Calculated properties

hafnium zirconium nitride HfZr<sub>2</sub>N [C2, #5]
functional: PET-OMat-S (machine-learned potential)
Voigt–Reuss–Hill shear modulus: 69.14 GPa
Hill Young's modulus E<sub>H</sub>: 178.0 GPa
highest Γ-point phonon frequency of the simulation cell: 508.3 cm⁻¹
energy relative to the composition-weighted average of Hf<sub>3</sub>N and Zr<sub>3</sub>N in their P6322 forms: -1.513 meV/atom
VRH Poisson's ratio: 0.287
longitudinal sound velocity v<sub>l</sub> (polycrystalline): 5.176 km/s

intermetallic AgAl<sub>7</sub> [Cmmm, #65]
functional: PET-MAD-S 1.6 (machine-learned potential)
Voigt–Reuss–Hill shear modulus: 41.34 GPa
Hill Young's modulus E<sub>H</sub>: 107.7 GPa
VRH Poisson's ratio: 0.302
longitudinal sound velocity v<sub>l</sub> (polycrystalline): 6.156 km/s
S-wave velocity of the polycrystalline material: 3.275 km/s
Debye temperature derived from elastic moduli: 432.5 K

intermetallic FeCu<sub>5</sub>Pt<sub>2</sub> [I4/mmm, #139]
functional: MACE-MPA-0 (machine-learned potential)
remark: not the ground state
Voigt–Reuss–Hill shear modulus: 55.88 GPa
Hill Young's modulus E<sub>H</sub>: 150.2 GPa
highest Γ-point phonon frequency of the simulation cell: 232.3 cm⁻¹
VRH Poisson's ratio: 0.344
longitudinal sound velocity v<sub>l</sub> (polycrystalline): 4.404 km/s
S-wave velocity of the polycrystalline material: 2.149 km/s

ZnSiPBi [I2<sub>1</sub>2<sub>1</sub>2<sub>1</sub>, #24]
functional: GGA-PBEsol
Voigt–Reuss–Hill shear modulus: 30.06 GPa
Hill Young's modulus E<sub>H</sub>: 77.72 GPa
VRH Poisson's ratio: 0.292
longitudinal sound velocity v<sub>l</sub> (polycrystalline): 4.192 km/s
S-wave velocity of the polycrystalline material: 2.270 km/s
Debye temperature derived from elastic moduli: 262.5 K

Sb<sub>3</sub>O<sub>4</sub>I [P4/mmm, #123]
functional: MACE-MPA-0 (machine-learned potential)
Voigt–Reuss–Hill shear modulus: 31.27 GPa
Hill Young's modulus E<sub>H</sub>: 82.66 GPa
elastic stiffness constant C<sub>11</sub>: 137.4 GPa
elastic stiffness constant C<sub>12</sub>: 81.78 GPa
elastic stiffness constant C<sub>13</sub>: 42.43 GPa
elastic stiffness constant C<sub>33</sub>: 106.4 GPa

ordered In<sub>0.5</sub>Al<sub>0.5</sub>S [Ima2, #46]
functional: PET-MAD-S 1.6 (machine-learned potential)
Voigt–Reuss–Hill shear modulus: 21.01 GPa
Hill Young's modulus E<sub>H</sub>: 52.46 GPa
VRH Poisson's ratio: 0.248
longitudinal sound velocity v<sub>l</sub> (polycrystalline): 4.213 km/s
S-wave velocity of the polycrystalline material: 2.438 km/s
Debye temperature derived from elastic moduli: 278.6 K

potassium aluminum fluoride K<sub>2</sub>AlF<sub>6</sub> [P-3m1, #164]
functional: SevenNet-l3i5 (machine-learned potential)
Voigt–Reuss–Hill shear modulus: 12.76 GPa
Hill Young's modulus E<sub>H</sub>: 33.05 GPa
elastic stiffness constant C<sub>11</sub>: 51.94 GPa
elastic stiffness constant C<sub>12</sub>: 19.03 GPa
elastic stiffness constant C<sub>13</sub>: 16.66 GPa
elastic stiffness constant C<sub>33</sub>: 37.16 GPa

Ba<sub>2</sub>O<sub>8</sub>IBr<sub>3</sub> [C2, #5]
functional: SevenNet-l3i5 (machine-learned potential)
remark: doubtful: the cell is unstable against strain in DFT
Voigt–Reuss–Hill shear modulus: 8.86 GPa
Hill Young's modulus E<sub>H</sub>: 22.49 GPa
VRH Poisson's ratio: 0.269
longitudinal sound velocity v<sub>l</sub> (polycrystalline): 2.643 km/s
S-wave velocity of the polycrystalline material: 1.486 km/s
Debye temperature derived from elastic moduli: 173.8 K

BeZnTe2 [P3m1]
functional: PET-OMat-S (machine-learned potential)
Voigt–Reuss–Hill shear modulus: 28.11 GPa
Hill Young's modulus E<sub>H</sub>: 70.78 GPa
elastic stiffness constant C<sub>11</sub>: 87.32 GPa
elastic stiffness constant C<sub>12</sub>: 33.89 GPa
elastic stiffness constant C<sub>13</sub>: 22.18 GPa
elastic stiffness constant C<sub>33</sub>: 110.0 GPa

yttrium gallium fluoride YGaF<sub>6</sub> [Fm-3m, #225]
functional: GGA-PBEsol
Voigt–Reuss–Hill shear modulus: 39.22 GPa
Hill Young's modulus E<sub>H</sub>: 103.4 GPa
elastic stiffness constant C<sub>11</sub>: 238.3 GPa
elastic stiffness constant C<sub>12</sub>: 23.17 GPa
elastic stiffness constant C<sub>44</sub>: 16.79 GPa

TiRhSn [P63/mmc]
functional: PET-OMAD-S (machine-learned potential)
Voigt–Reuss–Hill shear modulus: 40.53 GPa
Hill Young's modulus E<sub>H</sub>: 112.1 GPa
elastic stiffness constant C<sub>11</sub>: 262.6 GPa
elastic stiffness constant C<sub>12</sub>: 161.5 GPa
elastic stiffness constant C<sub>13</sub>: 79.42 GPa
elastic stiffness constant C<sub>33</sub>: 274.3 GPa

InAl<sub>3</sub>Sb<sub>3</sub>As [P3m1, #156]
functional: LDA
Voigt–Reuss–Hill shear modulus: 28.32 GPa
Hill Young's modulus E<sub>H</sub>: 72.71 GPa
elastic stiffness constant C<sub>11</sub>: 95.63 GPa
elastic stiffness constant C<sub>12</sub>: 40.80 GPa
elastic stiffness constant C<sub>13</sub>: 28.40 GPa
elastic stiffness constant C<sub>33</sub>: 117.7 GPa

Cd<sub>2</sub>Zn<sub>3</sub>S<sub>2</sub>Se<sub>3</sub> [R3m, #160]
functional: PET-OMAD-S (machine-learned potential)
Voigt–Reuss–Hill shear modulus: 22.85 GPa
Hill Young's modulus E<sub>H</sub>: 60.91 GPa
elastic stiffness constant C<sub>11</sub>: 94.30 GPa
elastic stiffness constant C<sub>12</sub>: 43.71 GPa
elastic stiffness constant C<sub>13</sub>: 40.01 GPa
elastic stiffness constant C<sub>33</sub>: 111.6 GPa

AlGa2B2P5 [Imm2]
functional: SevenNet-0 (machine-learned potential)
Voigt–Reuss–Hill shear modulus: 35.84 GPa
Hill Young's modulus E<sub>H</sub>: 94.74 GPa
highest Γ-point phonon frequency of the simulation cell: 575.9 cm⁻¹
energy relative to the composition-weighted average of Al<sub>3</sub>B<sub>2</sub>P<sub>5</sub> and Ga<sub>3</sub>B<sub>2</sub>P<sub>5</sub> in their Imm2 forms: -2.664 meV/atom
VRH Poisson's ratio: 0.322
empirically estimated Vickers hardness: 5.413 GPa

intermetallic HgPdAu<sub>6</sub> [I4/mmm, #139]
functional: PET-MAD-S 1.6 (machine-learned potential)
Voigt–Reuss–Hill shear modulus: 19.71 GPa
Hill Young's modulus E<sub>H</sub>: 56.00 GPa
elastic stiffness constant C<sub>11</sub>: 128.7 GPa
elastic stiffness constant C<sub>12</sub>: 113.7 GPa
elastic stiffness constant C<sub>13</sub>: 107.6 GPa
elastic stiffness constant C<sub>33</sub>: 140.8 GPa

Cs<sub>2</sub>ZnCl<sub>2</sub>Br<sub>2</sub> [I4/mmm, #139]
functional: GGA-PBEsol
Voigt–Reuss–Hill shear modulus: 6.91 GPa
Hill Young's modulus E<sub>H</sub>: 18.26 GPa
elastic stiffness constant C<sub>11</sub>: 30.67 GPa
elastic stiffness constant C<sub>12</sub>: 12.05 GPa
elastic stiffness constant C<sub>13</sub>: 9.68 GPa

In<sub>6</sub>Te<sub>5</sub>S [Cm, #8]
functional: PET-OMAD-S+D3(BJ) (machine-learned potential)
Voigt–Reuss–Hill shear modulus: 13.65 GPa
Hill Young's modulus E<sub>H</sub>: 35.35 GPa
highest Γ-point phonon frequency of the simulation cell: 267.0 cm⁻¹
energy relative to the composition-weighted average of InTe and InS in their R-3m forms: 9.987 meV/atom
VRH Poisson's ratio: 0.295

intermetallic Pd<sub>8</sub>Zn [I4/mmm, #139]
functional: GFN1-xTB (tight binding)
Voigt–Reuss–Hill shear modulus: 18.04 GPa
Hill Young's modulus E<sub>H</sub>: 51.56 GPa
elastic stiffness constant C<sub>11</sub>: 150.1 GPa
elastic stiffness constant C<sub>12</sub>: 99.12 GPa
elastic stiffness constant C<sub>13</sub>: 114.5 GPa
elastic stiffness constant C<sub>33</sub>: 133.1 GPa

AsP5 [Cm]
functional: rev-vdW-DF2
Voigt–Reuss–Hill shear modulus: 25.98 GPa
Hill Young's modulus E<sub>H</sub>: 61.89 GPa
VRH Poisson's ratio: 0.191

intermetallic Ru<sub>4</sub>CuAl<sub>5</sub> [P-6m2, #187]
functional: MACE-MPA-0 (machine-learned potential)
Voigt–Reuss–Hill shear modulus: 73.86 GPa
Hill Young's modulus E<sub>H</sub>: 191.4 GPa
elastic stiffness constant C<sub>11</sub>: 237.7 GPa
elastic stiffness constant C<sub>12</sub>: 84.12 GPa
elastic stiffness constant C<sub>13</sub>: 130.0 GPa
elastic stiffness constant C<sub>33</sub>: 255.4 GPa

Sn<sub>4</sub>SSe<sub>2</sub>Te [P2/m, #10]
functional: GGA-PBEsol
Voigt–Reuss–Hill shear modulus: 30.84 GPa
Hill Young's modulus E<sub>H</sub>: 77.88 GPa
VRH Poisson's ratio: 0.263
longitudinal sound velocity v<sub>l</sub> (polycrystalline): 3.951 km/s
S-wave velocity of the polycrystalline material: 2.242 km/s
Debye temperature derived from elastic moduli: 248.0 K

ordered Mg<sub>0.75</sub>Cd<sub>0.25</sub>O [C2/m, #12]
functional: MACE-MPA-0 (machine-learned potential)
Voigt–Reuss–Hill shear modulus: 80.46 GPa
Hill Young's modulus E<sub>H</sub>: 202.1 GPa
VRH Poisson's ratio: 0.256
longitudinal sound velocity v<sub>l</sub> (polycrystalline): 7.115 km/s
S-wave velocity of the polycrystalline material: 4.074 km/s
Debye temperature derived from elastic moduli: 612.0 K

Sn<sub>2</sub>OFI [Cmme, #67]
functional: GGA-PBEsol
Voigt–Reuss–Hill shear modulus: 18.91 GPa
Hill Young's modulus E<sub>H</sub>: 49.12 GPa
highest Γ-point phonon frequency of the simulation cell: 398.6 cm⁻¹
VRH Poisson's ratio: 0.299
longitudinal sound velocity v<sub>l</sub> (polycrystalline): 3.264 km/s
S-wave velocity of the polycrystalline material: 1.748 km/s

Ga<sub>3</sub>Al<sub>2</sub>As<sub>4</sub>Sb [Cm, #8]
functional: PET-MAD-S 1.6 (machine-learned potential)
Voigt–Reuss–Hill shear modulus: 37.45 GPa
Hill Young's modulus E<sub>H</sub>: 93.59 GPa
VRH Poisson's ratio: 0.249
empirically estimated Vickers hardness: 5.655 GPa
longitudinal sound velocity v<sub>l</sub> (polycrystalline): 4.869 km/s
S-wave velocity of the polycrystalline material: 2.813 km/s

InB3As2SbP [Pm]
functional: PET-MAD-S 1.6 (machine-learned potential)
Voigt–Reuss–Hill shear modulus: 38.92 GPa
Hill Young's modulus E<sub>H</sub>: 99.41 GPa
VRH Poisson's ratio: 0.277
longitudinal sound velocity v<sub>l</sub> (polycrystalline): 5.065 km/s
S-wave velocity of the polycrystalline material: 2.812 km/s
Debye temperature derived from elastic moduli: 349.6 K

tellurium [P3<sub>1</sub>21, #152], at 0.5 GPa
functional: GGA-PBEsol
Voigt–Reuss–Hill shear modulus: 25.12 GPa
Hill Young's modulus E<sub>H</sub>: 62.44 GPa
elastic stiffness constant C<sub>11</sub>: 59.56 GPa
elastic stiffness constant C<sub>12</sub>: 15.02 GPa
elastic stiffness constant C<sub>13</sub>: 37.30 GPa
elastic stiffness constant C<sub>33</sub>: 94.03 GPa
measured: Te (P3121) at ambient pressure: C11 32.7 GPa (single crystal, 295 K, sound velocity), C12 8.45 GPa (single crystal); Te (hexagonal, P3121) at ambient pressure: Young's modulus 41.16 GPa; Te (trigonal, P3121) at ambient pressure: shear modulus 16 GPa, C13 24.9 GPa (single crystal, 298 K), C33 72.2 GPa (single crystal)

Hg<sub>6</sub>S<sub>3</sub>Se<sub>2</sub>Te [P3m1, #156]
functional: GGA-PBEsol
Voigt–Reuss–Hill shear modulus: 13.89 GPa
Hill Young's modulus E<sub>H</sub>: 38.27 GPa
elastic stiffness constant C<sub>11</sub>: 71.52 GPa
elastic stiffness constant C<sub>12</sub>: 45.37 GPa
elastic stiffness constant C<sub>13</sub>: 38.06 GPa
elastic stiffness constant C<sub>33</sub>: 84.86 GPa

CdSbBr [P2<sub>1</sub>/m, #11]
functional: PET-OMAD-S+D3(BJ) (machine-learned potential)
remark: doubtful: this method may have relaxed the cell to another structure than the given one
Voigt–Reuss–Hill shear modulus: 13.29 GPa
Hill Young's modulus E<sub>H</sub>: 34.38 GPa

indium gallium aluminum arsenide In<sub>2</sub>Ga<sub>2</sub>AlAs<sub>5</sub> [Imm2, #44]
functional: PET-OMAD-S+D3(BJ) (machine-learned potential)
Voigt–Reuss–Hill shear modulus: 30.61 GPa
Hill Young's modulus E<sub>H</sub>: 79.32 GPa
VRH Poisson's ratio: 0.295
empirically estimated Vickers hardness: 4.623 GPa
longitudinal sound velocity v<sub>l</sub> (polycrystalline): 4.455 km/s
S-wave velocity of the polycrystalline material: 2.400 km/s

magnesium cadmium mercury sulfide MgCd<sub>2</sub>HgS<sub>4</sub> [Amm2, #38]
functional: PET-OMat-S+D3(BJ) (machine-learned potential)
Voigt–Reuss–Hill shear modulus: 16.12 GPa
Hill Young's modulus E<sub>H</sub>: 44.26 GPa
VRH Poisson's ratio: 0.373
longitudinal sound velocity v<sub>l</sub> (polycrystalline): 4.037 km/s
S-wave velocity of the polycrystalline material: 1.818 km/s
Debye temperature derived from elastic moduli: 209.9 K

strontium dithionate [R3, #146]
functional: MACE-MPA-0+D3(BJ) (machine-learned potential)
Voigt–Reuss–Hill shear modulus: 6.28 GPa
Hill Young's modulus E<sub>H</sub>: 16.84 GPa
elastic stiffness constant C<sub>11</sub>: 43.46 GPa
elastic stiffness constant C<sub>12</sub>: 27.39 GPa
elastic stiffness constant C<sub>13</sub>: 5.04 GPa
elastic stiffness constant C<sub>33</sub>: 19.78 GPa

magnesium indium oxide Mg<sub>3</sub>In<sub>2</sub>O<sub>6</sub> [R3m, #160]
functional: SevenNet-l3i5 (machine-learned potential)
Voigt–Reuss–Hill shear modulus: 45.76 GPa
Hill Young's modulus E<sub>H</sub>: 121.2 GPa
elastic stiffness constant C<sub>11</sub>: 194.8 GPa
elastic stiffness constant C<sub>12</sub>: 117.9 GPa
elastic stiffness constant C<sub>13</sub>: 66.91 GPa
elastic stiffness constant C<sub>33</sub>: 163.5 GPa